compound; symmetry; case; observed; theory; remark; result
Ti₁₅AgN₈; Imm2; -; -; DFT-r2SCAN; -; net moment 0.00 μB per atom
Ga₁₅CuSi₁₆O₄₈; P31m; -; -; DFT-r2SCAN; -; net moment 0.00 μB per atom
Zr₁₅CrO₃₂; P1; -; -; r2SCAN0; -; "density 6.10 g/cm³; energy above competing phases 50 meV/atom"
CuAu-type PtNi; -; -; -; DFT-r2SCAN; -; "density 16.06 g/cm³; energy above competing phases -14 meV/atom; cohesive energy 5.30 eV/atom; states at Fermi level 1.01 per eV per atom"
CoYGe; Pnma; -; -; DFT-r2SCAN; -; energy of the cheapest swap of two unlike atoms 1.87 eV
TiIrSn; F-43m; (111) surface; -; RPBE; -; "adsorption energy of H by RPBE -0.74 eV; adsorption energy of CO by RPBE -2.109 eV; adsorption energy of H less that of CO by RPBE 1.36 eV"
CuV2Te4; C2/m; -; -; r2SCAN+rVV10; -; "density 6.89 g/cm³; energy above competing phases 63 meV/atom; cohesive energy 3.81 eV/atom; states at Fermi level 0.35 per eV per atom"
TbBi2O4Br; P4/mmm; (001) surface; -; r2SCAN+rVV10; 4f levels left out; "semilocal electron affinity 5.28 eV; semilocal ionisation energy 6.99 eV"
1T-palladium ditelluride; -; -; formation enthalpy = -0.2617 eV/atom (298.15 K, solution calorimetry); DFT-r2SCAN; -; energy of formation -0.33 eV per atom
In₄Sb₃As; P4̄3m; Asᵢ defect; -; a hydrogen-like model (on r2SCAN+rVV10's band mass); a hydrogen-like estimate; defect's donor level by HSE06, below the conduction-band bottom 0.00 eV
SmNdTe₃; Pnma; -; -; r2SCAN+rVV10; 4f moments left out; net moment 0.00 μB per atom
InAu; Pnma; -; -; DFT-r2SCAN; -; "shear modulus 20 GPa; Young's modulus 55 GPa"
Tl₃BSe₃; P2₁/m; -; volume = 27.18 Å³/atom (diffraction); DFT-r2SCAN; -; volume 28.6 Å³ per atom
Cd₃TeS₂; Fdd2; -; -; r2SCAN+rVV10; -; energy of the cheapest swap of two unlike atoms 3.88 eV
ThY₄N₅; C2/m; -; -; DFT-r2SCAN; -; "mean surface energy of the equilibrium shape 1.124 J/m²; flatness of the equilibrium shape 1; elongation of the equilibrium shape 1.05; sphericity of the equilibrium shape 0.81; formation energy of a 5 nm particle -1.755 eV per atom"
Bi₇La₈Ca₈Ba₈AsO₄₈; C2/m; -; -; r2SCANh; -; "calculated band gap with spin-orbit coupling 3.73 eV; density 6.67 g/cm³; energy above competing phases 25 meV/atom"
Y3InTe6; Pnnm; -; -; DFT-HSE06; -; "calculated least direct gap 0.80 eV; calculated band gap with spin-orbit coupling 0.72 eV"
Zn₃AuTh₂; Fmmm; -; -; DFT-r2SCAN; -; "density 10.93 g/cm³; energy above competing phases 10 meV/atom; cohesive energy 3.72 eV/atom; states at Fermi level 0.82 per eV per atom"
Ga₄CdCu₁₅; P4/mmm; -; -; DFT-r2SCAN; -; "shear modulus 42 GPa; Young's modulus 115 GPa"
magnesium pyrosulfate; P1̄; -; -; r2SCAN+rVV10; -; "density 2.55 g/cm³; energy above competing phases -62 meV/atom; cohesive energy 4.62 eV/atom"
FeIr5; Cmmm; -; -; DFT-r2SCAN; -; mean energy of a set of vacancies 1.84 eV
CoScC₂; P4/nmm; -; -; r2SCAN+rVV10; -; "shear modulus 117 GPa; Young's modulus 299 GPa"
Ta₃OsLu₁₂O₂₈; C2; -; -; DFT-r2SCAN; -; "density 9.77 g/cm³; energy above competing phases 10 meV/atom; cohesive energy 7.22 eV/atom"
Ni₈Fe; I4/mmm; -; -; DFT-r2SCAN; -; energy of the cheapest swap of two unlike atoms 0.39 eV
V₁₆NiZn₁₅O₄₈; P1; -; -; r2SCAN+U; -; "density 5.15 g/cm³; energy above competing phases 19 meV/atom"
Ni₂₁V₂B₆(1 0 0); Fm3̄m; no spin; -; DFT-r2SCAN; -; surface energy 2.77 J/m²
Ag8Bi7IrF32; C2/m; no spin; -; r2SCAN0; -; density 7.21 g/cm³
Hf3Co2Zn3; Cmcm; (011) surface; -; DFT-r2SCAN; perhaps lowered by a distortion; surface energy 1.81 J/m²
Al₂Ca₄N(0 1 0); Cmmm; -; -; DFT-r2SCAN; on the Ca2N side of (010), with the saddle 0.01 eV below the gas; barrier to splitting gaseous H2 in r2SCAN 0 eV
PtCd₈Hg₇Se₈S₈; P1; -; -; r2SCAN+rVV10; -; net moment 0.00 μB per atom
CdZn4TeSe4; Imm2; -; -; DFT-r2SCAN; -; electronic permittivity by r2SCAN 6.82
Bi₃Pt₂Te; P3̄m1; -; -; r2SCAN+D4; -; "density 11.92 g/cm³; energy above competing phases 22 meV/atom; states at Fermi level 0.43 per eV per atom"